First-principles data

LDA gives Co2Zn2Ge (P-3m1) (-2.4% uniaxial strain along [11-20]) a near-Fermi-level density of states (DOS, window half-width ≈ 0.2 eV) of 0.608 states/eV per atom, a total energy per atom referenced to zero strain of 4.271 meV atom⁻¹ and a uniaxial normal stress (compression negative) of -4.213 GPa.
SCAN gives TiCoAl5 (No. 123) a calculated band gap of 0.00 eV.
GGA-PBEsol predicts that Ba2LaNbO6 (No. 12) (uniaxial [010] strain of +2%) has a total energy per atom referenced to zero strain of 2.637 meV atom⁻¹ and a uniaxial normal stress (compression negative) of 2.657 GPa.
r²SCAN gives CoZrF6 (No. 148) a total magnetic moment per atom of 0.38 μ_B/atom.
SevenNet-0 (machine-learned potential) predicts that AuIn3Sb2Te2 (No. 115) has a formation energy from the elements of -0.20 eV/atom.
GGA-PBEsol predicts that HfTiO (P3m1) has a lowest ω_opt(Γ) (< 0 if imaginary) of 126.7 1/cm.
MACE-MPA-0 (machine-learned potential) predicts that Pb6ZnSTe6 (R3m) has a formation energy from the elements of -0.39 eV/atom.
GGA-PBEsol predicts that CaCN2 (No. 194) has a cell volume per atom of 14.3 Å³/atom. In experiments on CaCN2 (R-3m), the volume is 14.54 Å³/atom (diffraction).
r²SCAN gives Mg5CdO6 (No. 164) (remark: without LO-TO splitting) a highest optical phonon frequency at Γ of 676 1/cm.
GGA-PBEsol predicts that CaSb2SnO6 (No. 146) has an elastic constant C33 of 40.62 GPa, an elastic constant C44 of 21.07 GPa, a ν (Hill average) of 0.216, a longitudinal acoustic velocity (polycrystalline average) of 3.687 km s⁻¹, a transverse elastic wave velocity in the polycrystal of 2.218 km s⁻¹ and an elastic-constant Debye temperature T_D of 291.8 K.
r²SCAN predicts that MgCaZn3Se5 (No. 44) has a formation energy from the elements of -1.17 eV/atom.
HISS gives NaCuMgSnSe4 (No. 82) a calculated band gap of 2.12 eV.
HSE predicts that Sr2In2O2Te3 (No. 12) (fixed Sr2Bi2O2Te3 cell) has a calculated minimum vertical band gap of 1.303 eV.
r²SCAN gives Nb4AlC2P (No. 187) a ρ(300 K) of 26.2 μΩ·cm.
PET-OMat-S (machine-learned potential) predicts that ordered Cd0.25Zn0.25Hg0.5S0.25Te0.75 (No. 38) (-2.4% biaxial strain parallel to (001)) has a lowest ω_opt(Γ) (< 0 if imaginary) of 17.81 1/cm.
HSE12s gives MgIn2Se4 (No. 97) a calculated minimum vertical band gap of 0.742 eV.
HSE gives TaGaAl2 (No. 139) a near-Fermi-level density of states (DOS, window half-width ≈ 0.2 eV) of 0.086 states/eV per atom, an arithmetic mean of the Voigt and Reuss shear moduli of 113.2 GPa, an E_Hill of 269.2 GPa, an elastic constant C11 of 278.0 GPa, an elastic constant C12 of 108.7 GPa and an elastic constant C13 of 53.57 GPa.
r²SCAN gives MgF2 (No. 227) a lowest ω_opt(Γ) (< 0 if imaginary) of 35.40 1/cm, a mean electronic dielectric constant ε_∞ of 1.391, a direction-averaged n(0) of 1.179 and a Δn (n_e − n_o) of 0.000. When MgF2 (P42/mnm) is measured, the refractive index is 1.39 (at 500 nm, wavelength approximate) and the size of the birefringence is 0.012 (single crystal, green light, optically positive). When MgF2 (rutile, P42/mnm) is measured, the electronic permittivity is 1.91.
DD-RSH-CAM predicts that ScGa4AlSb6 (No. 156) has a calculated minimum vertical band gap of 0.994 eV.
GGA-PBEsol gives La2Ni2SiAs (No. 187) an elastic constant C33 of 141.6 GPa, an elastic constant C44 of 46.86 GPa, a ħω_p (directional average) of 2.911 eV, a basal-plane Drude plasma energy ħω_p of 3.513 eV, a ħω_p,c of 0.855 eV and a (ρλ)_avg over directions of 24.69 10⁻¹⁶ Ω m².
GGA-PBEsol gives AlSiP (No. 160) an elastic-constant Debye temperature T_D of 555.2 K.
GGA-PBEsol gives MgCd2HgSe4 (I-42m) (+2.4% biaxial strain in the (001) plane, other dimensions held) a calculated band gap of 0.46 eV.
PET-OMAD-S (machine-learned potential) predicts that Sc2Se (I4/mmm) has a cell volume per atom of 18.8 Å³/atom.
MACE-MPA-0 (machine-learned potential) predicts that SrHfPd2 (No. 123) has a lowest ω_opt(Γ) (< 0 if imaginary) of 67.37 1/cm.
PET-OMAD-S (machine-learned potential) predicts that Mg2Si (No. 225) (uniaxial [001] strain of +2.4%) has a lowest ω_opt(Γ) (< 0 if imaginary) of 235.1 1/cm.
GGA-PBEsol gives SrNi2SiGe (No. 42) a near-Fermi-level density of states (DOS, window half-width ≈ 0.4 eV) of 0.632 states/eV per atom, a Γ-point frequency of the computational cell's topmost phonon branch of 351.9 1/cm and a mixing energy relative to SrNi2Si2 and SrNi2Ge2 in the I4/mmm structure of -0.352 meV atom⁻¹.
PET-OMat-S (machine-learned potential) predicts that ordered Cd0.5Zn0.25Hg0.25Te (No. 6) has a cell volume per atom of 34.7 Å³/atom.
r²SCAN gives Mg2YN (R-3m) a near-Fermi-level density of states (DOS, window half-width ≈ 0.2 eV) of 0.419 states/eV per atom and a ⟨v_F⟩ of 3.193 10⁵ m/s.
TM predicts that Cd2Ag3 (No. 71) has a formation energy from the elements of -0.07 eV/atom.
MS-B86bl gives Ir5Si (No. 65) (fixed Co5Si cell) a near-Fermi-level density of states (DOS, window half-width ≈ 0.2 eV) of 0.509 states/eV per atom.
GFN1-xTB (tight binding) predicts that Ga7P3As3Sb (No. 160) has a bulk modulus B_0 of 61 GPa.
BEEF-vdW predicts that HfGa2 (No. 63) has a cell volume per atom of 18.2 Å³/atom. Measurements on HfGa2 (I41/amd) find a volume of 17.36 Å³/atom (diffraction).